compound & symmetry & case & lab value & functional & volume [Å³/atom] \\
\hline
SrGeS2 & Pmc21 & - & - & rev-vdW-DF2 & 23.2 \\
trigonal PdRb$_2$C$_2$ & P$\bar{3}$m1 & - & volume 26.30 Å³/atom (diffraction) & MACE-MPA-0 (machine-learned potential) & 25.7 \\
tetragonal ZnMgO$_2$ & P4/mmm & - & - & DFT (LDA) & 9.2 \\
tetragonal lanthanum vanadate & - & - & LaVO4 (P21/c): volume 13.91 Å³/atom (diffraction) & PBE+U & 15.6 \\
W2Se3Te & C2/m & - & - & rVV10 & 22.8 \\
trigonal SiSn & P3m1 & under biaxial strain of +1.5% in the (0001) plane & - & DFT-PBE & 28.5 \\
Sr2HfRuO6 & I4/m & - & - & MACE-MPA-0 (machine-learned potential) & 13.3 \\
CsCl-type nickel monosilicide & - & - & NiSi (Pnma): volume 12.10 Å³/atom (diffraction) & DFT (r2SCAN) & 11.0 \\
trigonal Ga$_2$TeSe & P$\bar{3}$m1 & ε_[1$\bar{1}$00] = -0.75%, uniaxial & - & PBE+D3(BJ) & 27.1 \\
orthorhombic SnGe$_9$ & Imm2 & ε_[001] = -0.8%, uniaxial & - & DFT (LDA) & 23.6 \\
monoclinic FeMnB$_8$ & C2/m & - & - & DFT-PBE & 7.3 \\
tetragonal InNi$_6$As & P4/mmm & under biaxial strain of -1.5% in the (001) plane & - & DFT-PBE & 12.1 \\
trigonal GeSiCSn & P3m1 & - & - & DFT (r2SCAN) & 18.5 \\
tetragonal MoAs (molybdenum monoarsenide) & I4$_1$md & - & - & DFT-PBEsol & 15.9 \\
hexagonal NbC (niobium carbide) & P6$_3$mc & - & NbC (Fm-3m): volume 11.16 Å³/atom (diffraction) & DFT-PBEsol & 13.8 \\
tetragonal Pb$_4$C$_3$Ge & P$\bar{4}$m2 & - & - & DFT (LDA) & 19.8 \\
hexagonal TiHfB$_4$ & P6/mmm & ε_[0001] = +3.6%, uniaxial & - & LAK & 9.6 \\
orthorhombic FeCuNaO$_2$ & Pnma & - & - & PBE+U & 12.6 \\
trigonal GeSi$_3$ & P3m1 & - & - & DFT (LDA) & 20.0 \\
Pt3Al & Pm-3m & - & - & revPBE & 15.2 \\
Ni4GeSi3 & R3 & -1% biaxial strain in the (0001) plane & - & DFT-PBEsol & 11.4 \\
monoclinic SiO$_2$ (silica) & C2 & under biaxial strain of -1% in the (001) plane & unstrained SiO2 (P3221): volume 12.58 Å³/atom (298 K, diffraction) & Tersoff (force field) & 18.5 \\
trigonal InGaAs$_2$ & P3m1 & - & - & GFN1-xTB (tight binding) & 25.2 \\
orthorhombic IrTaSi$_2$ & Pmn2$_1$ & - & - & PET-MAD-S 1.6 (machine-learned potential) & 14.3 \\